First-principles data

We ran r2SCAN meta-GGA on orthorhombic Sr-Ca-Rh compound SrCa2Rh in Pnma and found that its spin polarisation of the current, negative for the minority spin is 0.00 %, its lowest plasma frequency of any direction is 1.95 eV, its highest plasma frequency of any direction is 2.95 eV, its resistivity times mean free path is 30.7 10⁻¹⁶ Ω m², its resistivity times mean free path, along the best axis is 22.0 10⁻¹⁶ Ω m² and its resistivity times mean free path, along the worst axis is 46.2 10⁻¹⁶ Ω m².
We ran r2SCAN meta-GGA on the (11-20) surface of ZrSn2O6 in P-31m and found that its surface energy is 1.36 J/m².
We ran HSE06 hybrid DFT on monoclinic Cu2ZnGeTe2S2 in C2 and found that its lattice thermal conductivity along a at 300 K by the Boltzmann equation in HSE06 is 5.26 W/(m K), its lattice thermal conductivity along b at 300 K by the Boltzmann equation in HSE06 is 5.39 W/(m K), its lattice thermal conductivity along c at 300 K by the Boltzmann equation in HSE06 is 5.53 W/(m K), its free path beyond which half of the heat is carried at 300 K by the Boltzmann equation in HSE06 is 102.1 nm, its mean lattice thermal conductivity with one isotope of each element at 300 K by the Boltzmann equation in HSE06 is 5.37 W/(m K) and its share of the heat-carrying phonons' scattering that is by four-phonon collisions in HSE06 at 300 K is 12.6 %.
We ran r2SCAN meta-GGA on the cubic tantalum zinc nitride Ta3Zn2N(221) surface in P4132 and found that its surface energy is 2.61 J/m².
We ran an independent-particle absorption spectrum (r²SCAN+rVV10, shifted to G0W0's gap) on tetragonal ordered Cd0.5Zn0.5GeP2 in I-4 (gap: G0W0, wavelength: 589, thickness: 500) and found that its theoretical height of the onset of absorption above the band gap is 0.14 eV, its refractive index at 589 nm is 3.72 and its birefringence at 589 nm is 0.074.
We ran r2SCAN meta-GGA on the (116) surface of ZrNb2Pd9 in I4/mmm and found that its work function is 4.72 eV.
We ran r2SCAN meta-GGA on rhombohedral Li-Th-Pt compound Li2ThPt2 in R-3m and found that its volume is 18.4 Å³ per atom.
When orthorhombic Tb-Mg-Hg compound Tb3MgHg2 in Cmmm is calculated with r2SCAN meta-GGA, the density is 9.67 g/cm³, the energy above competing phases is 35 meV/atom and the states at Fermi level is 0.72 per eV per atom.
When the tetragonal potassium copper zinc telluride KCuZnTe2(001) surface in I-4m2 is calculated with r²SCAN+rVV10, the surface energy is 0.34 J/m².
When Na2ZnSiO4 in Pc is calculated with HSE06 hybrid DFT, the volume is 12.6 Å³ per atom. Experiment gives it a volume of 12.51 Å³/atom (diffraction).
We ran Boltzmann equation in r²SCAN+rVV10 on orthorhombic cesium platinum selenide Cs2Pt3Se4 in Fmmm and found that its share of the lattice thermal conductivity that is tunnelling between modes at 300 K by the Boltzmann equation in r2SCAN is 3.54 %, its ratio of the best direction's lattice thermal conductivity to the worst's at 300 K by the Boltzmann equation in r2SCAN is 5.97, its lattice thermal conductivity in its worst direction at 300 K by the Boltzmann equation in r2SCAN is 0.48 W/(m K), its mean width of the phonons, as a share of their frequency, at 300 K by the Boltzmann equation in r2SCAN is 1.14 % and its mean lattice thermal conductivity in r2SCAN with dispersion forces at 300 K is 2 W/(m K).
When orthorhombic ordered Ta0.25Nb0.75C in Cmmm is calculated with r2SCAN meta-GGA, the theoretical band gap is 0.00 eV.
When SnV6O12 in R-3 is calculated with r²SCAN+U (remark: the magnetic order is undecided), the largest atomic moment is 1.36 μB, the magnetisation is 0.61 T and the size of the spin polarisation at Fermi level is 100 %.
When rhombohedral rubidium dysprosium oxide RbDyO2 in R-3m is calculated with r2SCAN meta-GGA, the shear modulus is 53 GPa and the Young's modulus is 133 GPa.
When monoclinic calcium bismuth oxide CaBiO3 in P21/c is calculated with HSE06 hybrid DFT, the theoretical band gap is 1.58 eV.
When monoclinic CaSbO2Cl in P21/m is calculated with G0W0@r²SCAN, with spin-orbit coupling where it matters, at 300 K, the density-of-states mass of the holes by G0W0 is 2.12 mₑ.
We ran evGW0 from r²SCAN on monoclinic lithium bismuth niobium oxide LiBi4Nb3O14 in C2/c and found that its least direct gap by evGW0 is 4.43 eV. Experiment gives LiBi4Nb3O14 (C2/c) a band gap of 3.0 eV.
When hexagonal hafnium molybdenum carbide HfMoC2 in P63/mmc is calculated with r2SCAN meta-GGA, the energy of formation is -0.64 eV per atom.
When monoclinic AlSi3C3N in Pm is calculated with SCAN, the theoretical least direct gap is 3.74 eV.
When orthorhombic calcium titanium oxide Ca3Ti2O7 in Cmc21 is calculated with HSE06 hybrid DFT, the theoretical least direct gap is 4.16 eV, the density is 3.83 g/cm³ and the energy above competing phases is 25 meV/atom. Experiment gives Ca3Ti2O7 (Cmc21) a band gap of 3.94 eV (single crystal, 300 K, optical absorption) and a density of 3.75 g/cm³ (annealed at 1200 C).
We ran r2SCAN meta-GGA on Fe4Zn in R-3m and found that its volume is 12.0 Å³ per atom.
We ran DD-RSH-CAM with spin-orbit coupling on tetragonal strontium aluminum oxide Sr3Al2O6 in I4/mmm and found that its theoretical excess of the least direct gap over the band gap by DD-RSH-CAM is 0.29 eV.
When CaAuBi in F-43m is calculated with Ziman's formula (on r²SCAN's electron-phonon coupling, with PBEsol's spin-orbit correction), the rise of the phonon-limited resistivity with temperature at 300 K in r2SCAN, with any correction for spin-orbit coupling is 0.345 % per K.
We ran Boltzmann equation in r²SCAN+rVV10 on tetragonal cesium cadmium phosphide CsCd4P3 in P4/mmm and found that its share of the lattice thermal conductivity that is tunnelling between modes at 300 K by the Boltzmann equation in r2SCAN is 8.50 %, its ratio of the best direction's lattice thermal conductivity to the worst's at 300 K by the Boltzmann equation in r2SCAN is 2.80, its lattice thermal conductivity in its worst direction at 300 K by the Boltzmann equation in r2SCAN is 0.64 W/(m K), its mean width of the phonons, as a share of their frequency, at 300 K by the Boltzmann equation in r2SCAN is 4.38 % and its mean lattice thermal conductivity at 300 K by the Boltzmann equation in r2SCAN is 1.40 W/(m K).
When monoclinic Pr-Ni compound Pr2Ni in C2/m is calculated with r2SCAN meta-GGA, the energy of formation is -0.16 eV per atom.
When tetragonal CuMgAuSiTe4 in I-4 is calculated with HSE06+D3, the theoretical band gap is 1.43 eV.
We ran GGA-PBEsol on the (02-21) surface of VCo2Ni in R-3m and found that its surface energy is 3.05 J/m².
We ran r2SCAN meta-GGA on cubic Y-Ni-Ga compound Y3Ni4Ga4 in I-43m and found that its density is 6.75 g/cm³, its energy above competing phases is 51 meV/atom, its cohesive energy is 4.44 eV/atom and its states at Fermi level is 0.52 per eV per atom.
When YbCuW2O8 in P2/c is calculated with HSE06 hybrid DFT, the theoretical band gap is 1.83 eV.
We ran r²SCAN+rVV10 on the (001) surface of CsLiZnS2 in I-4m2 and found that its ionization potential is 2.64 eV.
We ran r2SCAN meta-GGA on orthorhombic lanthanum titanium nitride LaTi4N6 in Cmcm and found that its volume is 11.0 Å³ per atom.
When orthorhombic potassium zirconium oxide K2Zr2O5 in Pnna is calculated with DD-RSH-CAM with spin-orbit coupling, the theoretical excess of the least direct gap over the band gap by DD-RSH-CAM is 0.01 eV.